Comparing methods with experiment: volume

glauberite (Na2Ca(SO4)2). In the lab it is 12.78 Å³/atom (diffraction). Calculations give 12.62 Å³/atom with r²SCAN and 12.45 Å³/atom with r2SCAN0.

Mg3Nb6O11 (P-3m1). Measurements give 11.80 Å³/atom (diffraction). Calculations give 12.24 Å³/atom with PET-OMat-S (machine-learned potential), 11.71 Å³/atom with HSE, 11.62 Å³/atom with r2SCAN0, 12.29 Å³/atom with MACE-MPA-0 (machine-learned potential), 11.83 Å³/atom with r²SCAN, 11.69 Å³/atom with GGA-PBEsol, 11.75 Å³/atom with r2SCAN+rVV10 and 12.05 Å³/atom with GGA-PBE.

calcite-type InBO3. Experiment gives 10.36 Å³/atom (296 K, diffraction). Calculations give 10.94 Å³/atom with CHGNet 0.3.0 (machine-learned potential), 10.51 Å³/atom with GGA-PBEsol, 10.89 Å³/atom with GGA-PBE, 10.4 Å³/atom with r2SCAN+rVV10, 10.26 Å³/atom with DFT-LDA, 10.48 Å³/atom with HSE, 10.49 Å³/atom with PET-MAD-S 1.6 (machine-learned potential) and 10.49 Å³/atom with r²SCAN.

KTl(CN)4 (I41/a). In the lab it is 21.34 Å³/atom (295 K, diffraction). Calculations give 19.66 Å³/atom with r2SCAN+rVV10 and 20.68 Å³/atom with r²SCAN.

C2H5O2N (P32). In the lab it is 7.79 Å³/atom (173 K, diffraction), 7.80 Å³/atom (173 K, diffraction), 7.71 Å³/atom (100 K, diffraction) and 7.78 Å³/atom (153 K, diffraction). Calculations give 8.21 Å³/atom with vdW-DF2 and 7.56 Å³/atom with r2SCAN+D4.

Zr2Ni2Sn (P4/mbm). In the lab it is 17.05 Å³/atom (diffraction). Calculations give 17.37 Å³/atom with GGA-PBE and 17.08 Å³/atom with r²SCAN.

AuCu3-type YIn3. In the lab it is 24.33 Å³/atom (diffraction). Calculations give 23.8 Å³/atom with GGA-PBEsol, 24.43 Å³/atom with rSCAN, 24.17 Å³/atom with SCAN, 25.18 Å³/atom with GGA-PBE, 25.16 Å³/atom with CHGNet 0.3.0 (machine-learned potential), 25.32 Å³/atom with PET-OMat-S (machine-learned potential), 24.58 Å³/atom with r²SCAN and 22.99 Å³/atom with DFT-LDA.

KClO4 (Pnma). Measurements give 14.80 Å³/atom (120 K, diffraction). Calculations give 16.25 Å³/atom with GGA-PBE, 14.74 Å³/atom with HSE06+D3, 15.84 Å³/atom with HSE, 17.12 Å³/atom with BLYP, 15.83 Å³/atom with PBE0, 14.94 Å³/atom with r²SCAN, 15.11 Å³/atom with GGA-PBEsol and 13.51 Å³/atom with DFT-LDA.